Computed values

[G₀W₀@r2SCAN (with r2SCAN's spin-orbit coupling added)] YBaLiSe3 in P2_1/m: calculated min. direct gap (G0W0, incl. SOC) = 2.84 eV, calculated energy of the minimum direct gap above Eg in G₀W₀ with SO coupling = 0.00 eV
[r2SCAN+rVV10] iron(II) sulfide in I-4m2: cell volume per atom = 19 Å^3/atom [experimental value: FeS (P-62c): volume 15.10 Å³/atom (diffraction)]
[r2SCAN with spin-orbit coupling in second variation] CrKCs2Cl6 in Fm-3m: orbital magnetic moment of the most magnetic atom (r2SCAN) = -0.019 μB
[r2SCAN+U] Cr2Rb3Cl9 in R3m: ρ = 2.98 g/cm³, ΔE vs. competing phases = 8 meV/atom
[r2SCAN linear response, mean field] Sr2CrOsO6 in Fm-3m, transition: Curie: mean-field TC from linear-response exchange parameters = 850 K
[DFT-r2SCAN] Ga2Ru in Fddd: E_form = -0.4 eV/atom [experimental value: formation enthalpy -123 kJ/mol, or -0.4249 eV/atom (powder, high-temperature direct synthesis calorimetry)]
[r2SCAN+rVV10] MnAgTe2 in P4/mmm (remark: the magnetic order is undecided): highest magnetic moment on any atom = 4.43 μB, net magnetization = 0.00 T, magnitude of the spin polarisation P at the Fermi energy = 0.0 %, E(lowest non-FM order) − E(FM) = -3.4 meV per magnetic atom
[DFT-HSE06] silver perrhenate in I4_1/amd: calculated direct band gap = 4.40 eV
[DFT-HSE06] FeCdS2 in P-4m2: calculated band-gap energy = 2.4 eV
[DFT-HSE06] arsenic pentafluoride in I4: calculated direct band gap = 7.13 eV
[DFT-PBE] Ir6Zr4Ge7 in Im-3m: ρ = 11.52 g/cm³, ΔE vs. competing phases = 185 meV/atom, cohesive energy = 6.12 eV/atom, electronic density of states at the Fermi level N(EF) = 0.60 per eV per atom
[r2SCAN+D3] SiH4 in C2/c: cell volume per atom = 12 Å^3/atom
[PBE with spin-orbit coupling, by independent particles and with the shift to HSE06's gap, where absorption reaches 1 per μm] IrTe6Br3 in R-3c, gap: HSE06, wavelength: 589, thickness: 500 (remark: by direct transitions alone, 0.28 eV above the indirect gap): photon energy at α = 1 × 10⁴ cm⁻¹ including spin-orbit coupling (SOC) = 1.66 eV
[DFT-r2SCAN] NiTa2O6 in P42/mnm: total magnetic moment per atom = 0.0 μ_B/atom
[r2SCAN+U] CoVO7P in P2_1: highest magnetic moment on any atom = 0.86 μB, net magnetization = 0.00 T, E(lowest non-FM order) − E(FM) = -1 meV per magnetic atom
[DFT-HSE06] AuCs2P in Cmcm: calculated band-gap energy = 1.3 eV